ScAgZnAl [F-43m] by HSE06 -> cell volume per atom 17.2 Å3/atom
Pb5SnTe6 [P-3m1] by HSE06 -> calculated direct band gap 0.987 eV
palladium ditelluride [P$\bar{3}$m1], -2.25% uniaxial strain parallel to [0001] by HSE06 -> cell volume per atom 24.1 Å3/atom [experiment: unstrained PdTe2 (P-3m1): volume = 23.90 Å³/atom (113 K, diffraction)]
HfMgN$_2$ [R$\bar{3}$m], external pressure of 5 GPa by SCAN0 -> cell volume per atom 10.7 Å3/atom
AlCo$_2$Cr [Fm$\bar{3}$m], (001) plane strained biaxially by +2%, remaining dimensions unchanged by LDA -> near-Fermi-level density of states (DOS, window half-width ≈ 0.2 eV) 1.110 states/eV per atom, avg. Fermi velocity v$_F$ 1.146 10⁵ m/s, spin polarization near E$_F$ 97.65 %, maximum local spin moment 1.415 μ_B
Zn$_3$HgMg$_2$Te$_6$ [P3m1] by r2SCAN -> ρ 5.336 g cm⁻³, average nearest-neighbor distance ⟨d$_{NN}$⟩ 2.699 Å, a 4.448 Å, c 21.99 Å, average Te-site bond length (4 nearest neighbors) 2.734 Å
AlNi$_3$Ti$_2$ [P4/mmm] by HSE06 -> cell volume per atom 12.9 Å3/atom
Al$_2$CuAgS$_4$ [I$\bar{4}$2m] by LAK -> calculated band gap 2.18 eV
KClF$_6$ [R$\bar{3}$], +0.75% uniaxial strain parallel to [11$\bar{2}$0] by r²SCAN+D3(BJ) -> E$_{strained}$ − E$_{unstrained}$ 0.081 meV per atom, uniaxial normal stress (compression negative) 0.247 GPa
LaBa$_3$O$_4$ [C2/m], (001) plane strained biaxially by -4.5%, remaining dimensions unchanged by WC -> near-Fermi-level density of states (DOS, window half-width ≈ 0.2 eV) 0.192 states/eV per atom, E$_{strained}$ − E$_{unstrained}$ 61.08 meV per atom, half-trace of the in-plane stress tensor (compression negative) -12.60 GPa
CuAu$_3$ [I4/mmm], +2.4% isotropic strain within the (100) plane by HSE06 -> cell volume per atom 16.4 Å3/atom [experiment: unstrained CuAu3 (Pm-3m): volume = 15.58 Å³/atom (diffraction)]
HfNa$_2$K$_2$Te$_4$ [C222] by LDA -> E$_{form}$ -0.86 eV per atom
CdZn$_2$Mg$_2$O$_5$ [Cm] by PBEsol -> K$_0$ 124 GPa
Ba2Mg2As2O [P63/mmc] by PET-OMat-S (machine-learned potential) -> G$_{Hill}$ 27.58 GPa, isotropic Young's modulus in the Voigt–Reuss–Hill (VRH) scheme 69.21 GPa, elastic stiffness constant C$_{11}$ 83.19 GPa, elastic stiffness constant C$_{12}$ 42.09 GPa, elastic stiffness constant C$_{13}$ 24.48 GPa, elastic stiffness constant C$_{33}$ 77.37 GPa
La2TeH4 [R-3m] by AM05 -> calculated band gap 1.79 eV
InNaMg$_2$Se$_4$ [Cm], with the lattice vectors of Mg$_2$AgInSe$_4$ by HSE06 -> calculated direct band gap 2.077 eV